First-principles data

DFT-r2SCAN predicts that half-Heusler LuNiSb (space group F-43m) (remark: without LO-TO splitting) has a highest phonon wavenumber at q = 0 (without LO–TO splitting) of 189 cm⁻¹.
DFT-r2SCAN predicts that Bi3Mg2Sb3O14 (space group R-3m) (remark: has imaginary modes; without LO-TO splitting) has a highest phonon wavenumber at q = 0 (without LO–TO splitting) of 788 cm⁻¹.
r2SCAN+rVV10 predicts that Ag2HgGeTe3Se (space group Cm, monoclinic) (remark: without LO-TO splitting) has a highest phonon wavenumber at q = 0 (without LO–TO splitting) of 259 cm⁻¹.
DFT-r2SCAN gives LiClO4·H2O (space group C2/c) (remark: without LO-TO splitting) a highest phonon wavenumber at q = 0 (without LO–TO splitting) of 3692 cm⁻¹.
DFT-r2SCAN gives scheelite-type YVO4 (space group I41/a) (remark: without LO-TO splitting) a highest phonon wavenumber at q = 0 (without LO–TO splitting) of 847 cm⁻¹. Measurements on it find a highest zone-centre phonon of 828 cm⁻¹ (Raman scattering).
PBEsol+U gives MgV2O5 (space group Cmcm, orthorhombic) (remark: without LO-TO splitting) a highest phonon wavenumber at q = 0 (without LO–TO splitting) of 1009 cm⁻¹. Experiment gives it a highest zone-centre phonon of 1002 cm⁻¹ (Raman scattering).
DFT-r2SCAN predicts that lithium hydrogen selenite (space group P2_12_12_1, orthorhombic) (remark: without LO-TO splitting) has a highest phonon wavenumber at q = 0 (without LO–TO splitting) of 2936 cm⁻¹.
DFT-r2SCAN predicts that manganese selenogallate (space group I-42m, tetragonal) (remark: without LO-TO splitting) has a highest phonon wavenumber at q = 0 (without LO–TO splitting) of 270 cm⁻¹. Experiment gives MnGa2Se4 (I-4) a highest zone-centre phonon of 255.3 cm⁻¹ (single crystal, 295 K, polarised Raman).
DFT-r2SCAN predicts that Y4Ti3GeO14 (space group R-3m) (remark: without LO-TO splitting) has a highest phonon wavenumber at q = 0 (without LO–TO splitting) of 781 cm⁻¹.
r2SCAN+rVV10 gives SrTeSe2 (space group Pm, monoclinic) (remark: without LO-TO splitting) a highest phonon wavenumber at q = 0 (without LO–TO splitting) of 200 cm⁻¹.
r2SCAN+U gives GaVF3 (space group Pm-3m, cubic) (remark: has imaginary modes; without LO-TO splitting) a highest phonon wavenumber at q = 0 (without LO–TO splitting) of 482 cm⁻¹.
DFT-r2SCAN predicts that high-temperature barium metasilicate (remark: without LO-TO splitting) has a highest phonon wavenumber at q = 0 (without LO–TO splitting) of 1036 cm⁻¹.